Simulation summary

Task: estimate the PET-OMat-S (machine-learned potential) result for Ba4N2HBr (R-3m, #166).
Answer: bulk modulus 33 GPa

Q: What does r2SCAN+D3(BJ) give for cristobalite SiO2 (P41212, #92)?
A: The volume is 13.6 Å³ per atom.
In the lab, it shows a volume of 14.36 Å³/atom (301 K, diffraction).

Task: estimate the rev-vdW-DF2 result for Li3Cl2At (Imm2, #44) (remark: doubtful).
Answer: hole mass (harmonic mean over directions) 0.888 m_e

Q: What does SevenNet-0+D3(BJ) (machine-learned potential) give for calcite CaCO3 (pressure: 5 GPa)?
A: The volume is 11.6 Å³ per atom.
In experiments on CaCO3 (R-3c) at ambient pressure, the volume is 12.25 Å³/atom (diffraction).

Task: estimate the MS-PBEl result for MoRu3 (P63/mmc).
Answer: density of states within about 0.2 eV of the Fermi level 0.932 states/eV per atom

Task: estimate the GFN1-xTB (tight binding) result for Al4BP5 (R3m) (remark: without LO-TO splitting).
Answer: highest zone-center phonon frequency 639 cm⁻¹

Task: estimate the DFT-HSE06 result for Hf2SbS (R3m, #160).
Answer: theoretical band gap 0.00 eV

Task: estimate the PET-OMat-S+D3(BJ) (machine-learned potential) result for 2H-WS2 (P63/mmc) (at 6 GPa).
Answer: mean lattice thermal conductivity at 300 K 134.4 W/(m K), lattice thermal conductivity across the c axis at 300 K 195.5 W/(m K), lattice thermal conductivity along the c axis at 300 K 12.37 W/(m K) and mean lattice thermal conductivity at 300 K with a single isotope of each element 192.3 W/(m K)
In experiments on WS2 (P63/mmc) at ambient pressure, the thermal conductivity is 53 W/(m K) (bilayer), the thermal conductivity is 124 W/(m K) (in the basal plane, 295 K) and the thermal conductivity is 2.9 W/(m K) (along c, 295 K, frequency-domain thermoreflectance).

Task: estimate the DFT-r2SCAN result for Au2CrO2 (P-3m1) (on the lattice of Ag2CrO2).
Answer: lowest optical phonon at the zone centre (negative if imaginary) 20.56 cm⁻¹

Q: What does DFT-PBEsol give for CaAlSnH (P3m1, #156) (remark: doubtful)?
A: The static dielectric constant is 27.2.

Task: estimate the PET-OMAD-S (machine-learned potential) result for BaPtCuGe2 (I-4m2) (remark: without LO-TO splitting).
Answer: highest zone-center phonon frequency 211 cm⁻¹

Q: What does TASK give for Cd5ZnS3Se3 (R3, #146)?
A: The mean electron effective mass is 0.19 electron masses.